Calculated properties

Task: estimate the PBEsol result for PbCaZr₂O₆ in P4/mmm.
Answer: theoretical minimum direct band gap 2.900 eV

Q: What does MACE-MPA-0 (machine-learned potential) give for Sn2Ge3SiN8 in C2/m (+0.8% uniaxial strain along [100])?
A: The average volume per atom is 11.0 Å³/atom.

Task: estimate the PBE result for SnO₂ in C222₁.
Answer: ΔE_f -1.29 eV atom⁻¹
In experiments on SnO2 (rutile, P42/mnm), the formation enthalpy is -138.8 kcal/mol.

Task: estimate the MACE-MPA-0 (machine-learned potential) result for MoNiSi4 in R-3m (remark: doubtful: it relaxed to a cell whose proportions differ from the given one's by over 8%).
Answer: VRH shear modulus G 67.78 GPa, Young's modulus (Voigt–Reuss–Hill average) 177.2 GPa, stiffness matrix element C11 203.3 GPa, stiffness matrix element C12 134.7 GPa, stiffness matrix element C13 97.36 GPa and stiffness matrix element C33 327.3 GPa

Task: estimate the PBEsol result for a two-dimensional crystal of TaMoTe₄.
Answer: average DOS within approximately ±0.2 eV of the Fermi level 0.737 states/eV per atom

Task: estimate the CHGNet 0.3.0 (machine-learned potential) result for wurtzite CdS in P6₃mc (biaxially strained by +1.2% in the (11-20) plane).
Answer: elastic strain energy 1.459 meV per atom and average of the two in-plane principal stresses (tension taken as positive) 0.564 GPa

Q: What does BLYP give for InGaScAlO₆ in Cm (biaxially strained by -1.2% in the (001) plane)?
A: The average volume per atom is 12.4 Å³/atom.

Q: What does PBEsol give for thortveitite-type In₂Ge₂O₇ in C2/m (-1% strain applied along the [001] axis)?
A: The a-axis length is 6.676 Å, the unit-cell parameter b is 8.908 Å, the lattice constant c is 4.911 Å, the volumetric mass density is 5.662 g/cm3, the mean nearest-neighbour distance is 1.822 Å and the minimum first-shell distance around Ge is 1.732 Å.
In the lab, In2Ge2O7 (C2/m) shows a = 6.647, b = 8.773, c = 4.918 Å (300 K, X-ray diffraction, on the paper's own axes).

Task: estimate the PBE result for BaSrIn₂O₅ in Cc (+1% strain applied along the [100] axis).
Answer: elastic strain energy 0.438 meV per atom and uniaxial stress (+ tensile, − compressive) 0.834 GPa

Q: What does PBE give for CaHCl in P4/nmm?
A: The minimum optical phonon frequency ω_min at the Γ point (imaginary modes negative) is 105.8 1/cm, the mean electronic dielectric constant ε_∞ is 3.465 and the long-wavelength index of refraction (isotropic average) is 1.861.

Q: What does PBEsol give for ZnMnSb2 in P4/nmm (remark: not the ground state)?
A: The theoretical band-gap energy is 0.00 eV.

Task: estimate the PET-OMat-S (machine-learned potential) result for Lu6AuCd in Pm-3 (at 2 GPa).
Answer: average volume per atom 25.1 Å³/atom

Q: What does PBE+D3(BJ) give for WReS₄ in P-6m2?
A: The ΔE_f is -0.67 eV atom⁻¹.

Task: estimate the PBE result for Ba₂HfO₄ in I4/mmm.
Answer: stiffness matrix element C33 183.0 GPa and stiffness matrix element C44 46.24 GPa

Task: estimate the PBEsol result for VFe2Al in Fm-3m.
Answer: ΔE_f -0.48 eV atom⁻¹

Task: estimate the PBEsol result for TiO₂ in P2₁/c (cell parameters taken from HfO₂) (remark: doubtful: a control may not isolate what it is meant to, or may not be quite as described; without LO-TO splitting).
Answer: highest-frequency Γ mode without LO–TO splitting 769 1/cm
In the lab, unstrained TiO2 (P42/mnm) shows a highest zone-centre phonon of 828 cm⁻¹ (300 K, polarised Raman).

Task: estimate the SevenNet-0 (machine-learned potential) result for ordered Ba₀.₅Sr₀.₅Al₄ in Cmmm (+1.6% strain applied along the [100] axis).
Answer: average volume per atom 23.2 Å³/atom

Q: What does PET-OMat-S (machine-learned potential) give for Mn₄Sn₂CN in P-3m1?
A: The ΔE_f is -0.05 eV atom⁻¹.

Q: What does WC give for NbPO₅ in C2/c?
A: The theoretical band-gap energy is 2.83 eV.

Task: estimate the PBEsol result for CoNi₆Cu in P4/mmm.
Answer: average volume per atom 10.5 Å³/atom

Q: What does LAK give for LaCu₂Sn₂ in P4/nmm (+4.5% strain applied along the [001] axis) (remark: doubtful: the k-mesh, or the interpolation on it, may be too coarse)?
A: The average DOS within approximately ±0.2 eV of the Fermi level is 0.341 states/eV per atom.

Q: What does PBE give for Sr3CrN3 in P63/m (+1% uniaxial strain along [0001])?
A: The average volume per atom is 19.9 Å³/atom.

Task: estimate the GLLB-SC result for InAlSb2 in P3m1 (+2% uniaxial strain along [11-20], other dimensions held).
Answer: average electron effective mass 0.06 m_e

Q: What does LDA give for ordered Hf₀.₇₅Zr₀.₂₅S₁.₅Se₀.₅ in Pm (biaxially strained by +3% in the (001) plane)?
A: The hole effective mass m_h* harmonically averaged over directions is 0.517 m_e, the elastic strain energy is 19.63 meV per atom and the average of the two in-plane principal stresses (tension taken as positive) is 4.724 GPa.

Task: estimate the GW (G0W0 from PBE) result for cubic SrTiO3 in Pm-3m.
Answer: theoretical minimum direct band gap 3.748 eV
Measurements on it find a smallest direct gap of 3.74 eV (photoelectrolysis quantum efficiency).

Q: What does vdW-DF give for ordered GeS₀.₅Se₀.₅ in Pmn2₁?
A: The average volume per atom is 26.9 Å³/atom.

Q: What does PBEsol give for SrPbTi2O6 in Amm2?
A: The theoretical band-gap energy is 1.68 eV.
Experimentally, Pb0.5Sr0.5TiO3 (alloy) has an optical gap of 3.55 eV (film).

Q: What does PBE+D3(BJ) give for Ta₂N₂PF in Pc?
A: The average DOS within approximately ±0.4 eV of the Fermi level is 0.288 states/eV per atom.

Task: estimate the MACE-MPA-0 (machine-learned potential) result for NaH in Fm-3m.
Answer: average volume per atom 14.4 Å³/atom
Experiment gives NaH (Fm-3m) a volume of 14.53 Å³/atom (diffraction).

Task: estimate the PBE result for Ag₃Cd₃Sn₂ in Pmm2 (remark: doubtful: it includes the strain energy of another functional's geometry).
Answer: ΔE_f 0.05 eV atom⁻¹

Task: estimate the MACE-MPA-0 (machine-learned potential) result for spinel Sn3N4 in Fd-3m.
Answer: empirically estimated Vickers hardness 11.88 GPa, polycrystalline longitudinal sound velocity 6.028 km s⁻¹, isotropic aggregate V_S 3.268 km s⁻¹ and Debye temperature Θ_D from the average sound velocity 458.5 K
Experimentally, it has a Vickers hardness of 11 GPa (γ, spinel).

Q: What does PBEsol give for ordered Na₀.₅Li₀.₅Ta₀.₅Nb₀.₅O₃ in R3 (biaxially strained by -0.75% in the (0001) plane)?
A: The lattice strain perpendicular to the (0001) planes is 0.470 %.